## Zn5CdS4Se2 (P3m1), at 0.5 GPa
PBEsol results
V/N: 21 Å3/atom

## ZrCu2In (Fm-3m), at 8 GPa
PET-OMAD-S (machine-learned potential) results
V/N: 15 Å3/atom
measured: ZrCu2In (Fm-3m) at ambient pressure: volume 16.15 Å³/atom (diffraction)

## Al2BP2As (I-4m2)
r2SCAN results
V/N: 18 Å3/atom

## Na2FeBr4 (Cmmm)
SevenNet-0 (machine-learned potential) results
V/N: 29 Å3/atom

## Al4Rh3Ru (P4/mmm)
HSE12 results
V/N: 13 Å3/atom

## Ga2Au2GeO6 (C2/m), at 9 GPa
PBEsol results
V/N: 12 Å3/atom

## Be4SO3 (Amm2)
MACE-MPA-0 (machine-learned potential) results
V/N: 9 Å3/atom

## SnPbNa2Cl6 (R3)
HSE06 results
V/N: 30 Å3/atom

## TaO (R-3m)
HSE06 results
V/N: 11 Å3/atom
measured: TaO (Fm-3m): volume 10.81 Å³/atom (diffraction)

## Zr2Hf2GeSi (C2)
HSE06 results
V/N: 19 Å3/atom

## ZnInScSe3 (Cmcm), +1% biaxial strain in the (010) plane
PBEsol results
V/N: 24 Å3/atom

## ordered Hg0.8Zn0.2S (R3m)
PET-MAD-S 1.6 (machine-learned potential) results
V/N: 25 Å3/atom